Calculated properties

| Compound | Space group | Case | Method | Remark | Calculated E_gap [eV] | lab value |
|---|---|---|---|---|---|---|
| monoclinic Pd8Al2Sb | C2/m | - | HSE03 | - | 0.00 | - |
| Ba2MgMoO6 | Fm-3m | - | HSE06 | - | 3.57 | band gap = 2.7 eV (powder, diffuse reflectance) |
| tetragonal Sr2CuFeO3S | P4/nmm | (100)-oriented surface, t_film = 7.7 Å | HSE03 | doubtful: a reported test of magnetic order or of stability may not show what is said of it | 1.17 | - |
| tetragonal Pd5AgZn4 | P4/mmm | - | SG4 | - | 0.00 | - |
| tetragonal Pt4Si | P4/nmm | (100)-oriented surface, t_film = 5.9 Å | HSE06 | - | 0.00 | - |
| Mg2ScSn3 | - | film, in (100) orientation,, t_film ≈ 9 Å, surface ∥ parent {110}_tet, Zn replacing the outermost Mg | LDA | - | 0.00 | - |
| orthorhombic Ir3B2 | Fdd2 | - | HSE06 | - | 0.00 | - |
| trigonal ordered NaNbSe1.5S0.5 | P3m1 | (11-20)-oriented surface, t_film = 5.2 Å | HSE06 | - | 0.72 | - |
| hexagonal SrGaSi | P-6m2 | (11-20)-oriented surface, t_film = 22.9 Å | HSE06 | - | 0.00 | - |
| monoclinic TaRh2 | C2/m | - | HISS | - | 0.00 | - |
| tetragonal LiYS2 | I4_1/amd | (001)-oriented surface, t_film = 11.0 Å | HSE06 | - | 2.74 | - |
| cubic MoCo2Al | Fm-3m | (110)-oriented surface, t_film = 6.2 Å | r2SCAN | - | 0.00 | - |